DFT results

At the LDA level, Nb2AsP (space group C2) (remark: doubtful) shows a calculated gap between the highest occupied and lowest unoccupied levels of 0.070 eV.
At the LDA level, antimony replacing sulfur (site 3 of 7) in a sheet of ordered WS$_{1.4}$Se$_{0.6}$ (on 1 of 14 sublattice sites) shows an ionization potential of 5.64 eV.
According to MACE-MPA-0 (machine-learned potential), monoclinic BaO$_{6}$Br$_{2}$ (space group No. 15) has a volume per atom of 19.6 A^3/atom. In experiments on it, the volume is 17.99 Å³/atom (diffraction).
According to vdW-DF2, HfCoSi (space group Pnma) has a density of states within about 0.4 eV of the Fermi energy of 0.745 states/eV per atom.
At the r2SCAN+rVV10 level, a neutral interstitial oxygen atom in monoclinic In$_{4}$Al$_{3}$Sb$_{7}$ (space group No. 8) (vs. pure elements, 42 atoms/cell) (remark: doubtful: it includes the strain energy of another functional's geometry) shows a ΔE$_{f}$ of -2.25 eV.
According to LDA, neutral palladium on the silicon site (next to 3 Hf and 6 Pd) in trigonal HfPdSi (space group No. 157) (vs. pure elements, 27 atoms/cell) (remark: doubtful: it includes the strain energy of another functional's geometry) has a ΔE$_{f}$ of 0.92 eV.
At the r2SCAN+SOC level, tantalum replacing zirconium in tetragonal ScZrAl (space group No. 107) (on 1 of 9 sublattice sites) shows a density of states within about 0.4 eV of the Fermi energy of 0.782 states/eV per atom.
According to r2SCAN, trigonal Ga$_{3}$AlNP$_{3}$ (space group No. 156) has an a of 3.700 angstrom and a lattice constant c of 12.17 angstrom.
According to r2SCAN, a neutral C vacancy in TiTa2AlC2 (space group P63/mmc) (48-atom cell, from the pure elements) has a ΔE$_{f}$ of 2.16 eV.
At the DD-r2SCANH level, SrIn2O4 (space group Fd-3m) shows a calculated maximum gap around the Fermi energy of 4.423 eV and a calculated gap between the highest occupied and lowest unoccupied levels of 4.423 eV. Experiment gives SrIn2O4 (tunnel structure, Pnma) a band gap of 3.6 eV.
At the r2SCAN level, the (100) surface plane of tetragonal HfPt$_{2}$ (space group No. 139) (film thickness 8.6 Å) shows a density of states within about 0.2 eV of the Fermi energy of 0.460 states/eV per atom.
At the rVV10 level, trigonal NbSn$_{2}$S$_{6}$ (space group No. 162) shows an enthalpy of formation of -0.67 eV atom⁻¹.